Computed values

| Crystal | Space group | System | measured | Theory | Result |
|---|---|---|---|---|---|
| ordered BaZr₀.₅Ti₀.₅O₃ | Fm3̄m | nitrogen atom occupying an oxygen lattice site (NO), 16.7% N | undoped BaZr0.5Ti0.5O3 (alloy, Pm-3m): band gap 3.3 eV (diffuse reflectance) | DFT (PBE) | calculated widest gap in the density of states around EF 1.193 eV; calculated E_gap (HOMO-LUMO) 0.000 eV |
| HfTiZr2O8 | P-1 | - | - | B3LYP | calculated band gap 4.38 eV |
| ordered MgGe₀.₅Si₀.₅N₂ | P2₁ | - | - | MACE-MPA-0 (machine-learned potential) | Voigt–Reuss–Hill shear modulus 91.30 GPa; VRH Young's modulus 228.9 GPa |
| VCoSb | F-43m | Ta substituting for V, 1 in 8 | - | DFT (PBEsol) | a 5.772 Å; ⟨dNN⟩ (dopant site, 4-fold coordination) 2.470 Å; per-atom volume change ΔV/V0 1.335 % |